r²SCAN gives MnSnO4 [Cmmm] a net spin moment of 0.5 Bohr magnetons per atom.
rev-vdW-DF2 gives Ti3VO6 [R3] a net spin moment of 0.1 Bohr magnetons per atom.
rev-vdW-DF2 predicts that FeCo<sub>3</sub> [No. 25] (biaxially strained by +1% in the (001) plane, cell otherwise fixed) has a net spin moment of 1.8 Bohr magnetons per atom.
PBE+U predicts that Gd2Fe15Co2 [R-3m] has a net spin moment of 1.3 Bohr magnetons per atom.
PBE+U predicts that RbCdCoF<sub>5</sub> [No. 74] has a net spin moment of 0.0 Bohr magnetons per atom.
DFT-LDA predicts that MgFeO2 [R-3m] (+3% uniaxial strain along [1-100], other dimensions held) has a net spin moment of 1.0 Bohr magnetons per atom.
r²SCAN predicts that Ru<sub>4</sub>Mn<sub>3</sub> [No. 146] (P = 10 GPa) (remark: doubtful) has a net spin moment of 1.0 Bohr magnetons per atom.
GGA-PBE gives MnSnTi<sub>2</sub>O<sub>6</sub> [No. 146] a net spin moment of 0.5 Bohr magnetons per atom.
GGA-PBEsol gives CrNbS2O10 [P4] (+3% uniaxial strain along [100]) a net spin moment of 0.2 Bohr magnetons per atom.
GGA-PBEsol predicts that Fe<sub>4</sub>Co<sub>5</sub>Ni [No. 65] has a net spin moment of 2.0 Bohr magnetons per atom.
PBE+U predicts that Na<sub>2</sub>VF<sub>6</sub> [No. 136] has a net spin moment of 0.1 Bohr magnetons per atom.
PBE+U gives filled skutterudite GdFe<sub>4</sub>Sb<sub>12</sub> a net spin moment of 0.4 Bohr magnetons per atom.
LAK gives PdNi3 [R-3m] (spins ferromagnetic) a net spin moment of 0.7 Bohr magnetons per atom. Experimentally, Ni0.75Pd0.25 (alloy, Fm-3m) has a saturation moment per atom of 0.59 μB.
GGA-PBEsol predicts that antiperovskite Fe<sub>3</sub>RhN ((001) in-plane biaxial strain of +0.5%) has a net spin moment of 1.6 Bohr magnetons per atom. Experimentally, unstrained Fe3RhN (Pm-3m) has a net moment of 1.66 μB/atom (from the saturation magnetisation).
GGA-PBEsol predicts that GdCuSb [No. 194] has a net spin moment of 2.5 Bohr magnetons per atom.
HSEsol gives CuPbF<sub>6</sub> [No. 2] (applied [001]–[100] shear of +1.5%) a net spin moment of 0.1 Bohr magnetons per atom.
GGA-PBE gives CrTi<sub>2</sub>N<sub>3</sub> [No. 164] a net spin moment of 0.4 Bohr magnetons per atom.
LDA (VWN) gives PdPtNi<sub>2</sub> [No. 65] a net spin moment of 0.4 Bohr magnetons per atom.
HSEsol predicts that CrTe [Fm-3m] has a net spin moment of 2.0 Bohr magnetons per atom. When CrTe (hexagonal pyrrhotite structure, P63/mmc) is measured, the saturation moment per atom is 1.2 μB (0 K).
WC predicts that Mn<sub>3</sub>GaN [No. 221] has a net spin moment of 0.5 Bohr magnetons per atom.
r²SCAN predicts that Fe<sub>3</sub>IrPt<sub>3</sub>Ni<sub>5</sub> [No. 47] has a net spin moment of 1.3 Bohr magnetons per atom.
r²SCAN gives Tl<sub>4</sub>MnO<sub>4</sub> [No. 2] a net spin moment of 0.0 Bohr magnetons per atom.
PBEsol+U gives CoPtF4 [Cmmm] (on the lattice of CoNiF4) (remark: doubtful: the run may have ended in a false, metastable or unconverged electronic or spin state) a net spin moment of 0.2 Bohr magnetons per atom.
r²SCAN gives Zr<sub>2</sub>WVO<sub>8</sub> [No. 65] ((001) in-plane biaxial strain of -1%) a net spin moment of 0.2 Bohr magnetons per atom.
WC gives MnCoNi<sub>2</sub> [No. 47] a net spin moment of 0.0 Bohr magnetons per atom.
GGA-PBE gives ThCr2Si2-type Co2PrSi2 [I4/mmm, No. 139] (+0.8% biaxial strain in the (001) plane) (remark: doubtful) a net spin moment of 0.3 Bohr magnetons per atom.
WC gives Fe<sub>8</sub>Co<sub>7</sub>Ni [No. 123] a net spin moment of 2.2 Bohr magnetons per atom.
revPBE predicts that SmS [No. 225] has a net spin moment of 3.0 Bohr magnetons per atom.
LDA+U gives Pb<sub>2</sub>FeNbO<sub>6</sub> [No. 25] (ferromagnetic order) a net spin moment of 0.5 Bohr magnetons per atom.
DFT-LDA predicts that CeZn5 [P6/mmm] (+2.4% biaxial strain in the (11-20) plane) has a net spin moment of 0.1 Bohr magnetons per atom.
HSE03 predicts that NaMnO<sub>2</sub> [No. 2] (uniaxial [001] strain of -0.5%) has a net spin moment of 0.0 Bohr magnetons per atom.
DFT-LDA gives Ge<sub>2</sub>V<sub>2</sub>Te<sub>5</sub> [No. 164] (applied [1-100]–[11-20] shear of +4.5%) a net spin moment of 0.5 Bohr magnetons per atom.